MgB₂GeO₆ (space group #148) was studied in HSE06, where its lattice constant a equals 4.569 Å, its c-axis length equals 14.42 Å, its calculated density equals 4.099 g/cm^3, its average distance from each atom to its closest neighbor equals 1.501 Å, its smallest first-neighbour distance of oxygen equals 1.375 Å and its longest center-to-vertex distance in the O coordination polyhedron equals 1.375 Å.

Within HISS, V₇Sn (space group #139) is found to have a theoretical E_gap of 0.00 eV.

Hf₂ZrTiSe₈ (space group #3) (biaxial ε∥ = +0.8%, (100) plane) was studied in r2SCAN+D3(BJ), where its lattice constant a equals 6.122 Å, its lattice parameter b equals 7.482 Å, its c-axis length equals 6.472 Å, its calculated density equals 6.318 g/cm^3, its average distance from each atom to its closest neighbor equals 2.619 Å and its smallest first-neighbour distance of titanium equals 2.585 Å.

FeCo₁₅Ni₄ (space group #123) was studied in PBEsol, where its cell volume per atom equals 10.4 Å³ per atom.

ScHf₂Fe₉ (space group #166) (biaxial ε∥ = +3%, (0001) plane) was studied in PET-OMat-S (machine-learned potential), where its strain energy per atom equals 18.51 meV per atom and its average in-plane stress (σxx + σyy)/2 (tensile > 0) equals 7.123 GPa.

Within PET-OMat-S (machine-learned potential), Mg2TaN3 (space group Cmce) is found to have a formation energy from the elements of -0.83 eV per atom.

Within r2SCAN, Pd3Si4 (space group R-3m) (+1.2% biaxial strain in the (0001) plane) is found to have a cell volume per atom of 16.0 Å³ per atom.

Ca₃HfTiO₇ (space group #107) (P = 4 GPa) was studied in HSE06, where its theoretical E_gap equals 3.31 eV.

ordered Sn₀.₁₂₅Ge₀.₈₁₂₅Si₀.₀₆₂₅ (space group #156) was studied in r2SCAN, where its formation energy from the elements equals 0.05 eV per atom.

CoAu₃Sn₄ (space group #164) was studied in r2SCAN+rVV10, where its formation energy from the elements equals -0.10 eV per atom.

Sr₂CuO₂I (space group #166) was studied in GW (G₀W₀@r2SCAN), where its theoretical minimum direct energy gap equals 3.690 eV.

AlGa (space group R-3m) (-1.5% biaxial strain in the (0001) plane, other dimensions held) was studied in r2SCAN, where its average distance from each atom to its closest neighbor equals 2.782 Å, its smallest first-neighbour distance of gallium equals 2.782 Å and its longest center-to-vertex distance in the Ga coordination polyhedron equals 2.886 Å.

Co7Al (space group Fm-3m) (+2.25% biaxial strain in the (001) plane) was studied in PBEsol, where its density of states within about 0.2 eV of the Fermi energy equals 1.368 states/eV per atom, its DOS spin polarization near EF equals -65.31 %, its maximum spin magnetic moment on a single atom equals 1.486 μ_B, its E_MAE (easy axis > 0) equals 0.009 meV per atom, its MAE density (easy axis if positive) equals 0.141 MJ/m³ and its orbital magnetic moment of the most magnetic element equals 0.070 μ_B.

As measured, La2CuO4 (Cmce) has a volume of 13.58 Å³/atom (diffraction). Within mBEEF, T′-La₂CuO₄ (space group #139) is found to have a cell volume per atom of 14.4 Å³ per atom.

Within PBEsol+SOC, HfZrCo₂Pt₂Zn₂ (space group #115) is found to have a net magnetization of 0.23 Bohr magnetons per atom.

Within PBEsol, AgF₂H (space group #166) (biaxial ε∥ = +1%, (0001) plane) is found to have an ε⊥ (normal to the (0001) plane) of -1.367 %.